Simulation summary

WC run on rutile tungsten dioxide (P42/mnm, No. 136) finished: density of electronic states g(E) within roughly 0.2 eV on either side of the Fermi level = 0.322 states/eV per atom
GFN1-xTB (tight binding) run on TiSi6C7 (R3m) finished: electron band mass = 1.67 m₀
PBE+D3(BJ) run on Hf3SnSe8 (P-3m1, No. 164), -0.8% biaxial strain in the (0001) plane finished: density of electronic states g(E) within roughly 0.4 eV on either side of the Fermi level = 0.168 states/eV per atom, E_strained − E_unstrained = 1.192 meV per atom, ⟨σ∥⟩ (tension positive) = -0.949 GPa
PET-OMAD-S (machine-learned potential) run on silicon (Ia-3, No. 206) finished: cell volume per atom = 18.0 A^3/atom; vs observed: volume = 18.26 Å³/atom (diffraction)
PBE+D3(BJ) run on arsenic tritelluride, nanosheet, +2.4% biaxial strain in its plane finished: ionisation energy = 4.90 eV
GGA-PBEsol run on Cs2VPbCl6 (Fm-3m) finished: calculated Eg = 0.70 eV
GGA-PBEsol run on NbMoN2 (Pmm2, No. 25) finished: lattice constant a = 2.833 Å, b = 2.886 Å, lattice constant c = 5.001 Å, density = 8.809 g/cm3, mean NN distance = 2.185 Å, shortest center-to-vertex distance in the N coordination polyhedron = 2.180 Å
PBE+U run on LuV4Ag3O12 (C2/m, No. 12) finished: cell volume per atom = 11.1 A^3/atom
GGA-PBEsol run on NaIO2H2 (Cmcm, No. 63), on the lattice of NaIO2F2 finished: mean NN distance = 1.938 Å, mean first-shell distance ⟨R⟩ for the H site = 1.858 Å
optB88-vdW run on PbSnSTe (P4/mmm, No. 123), at 1 GPa finished: cell volume per atom = 30.8 A^3/atom
MACE-MPA-0+D3(BJ) (machine-learned potential) run on TiSn3S3Se5 (P3m1, No. 156) (remark: without LO-TO splitting) finished: highest Γ-point phonon frequency = 319 1/cm
MACE-MPA-0 (machine-learned potential) run on HfNbS4 (P-4m2, No. 115) (remark: without LO-TO splitting) finished: highest Γ-point phonon frequency = 274 1/cm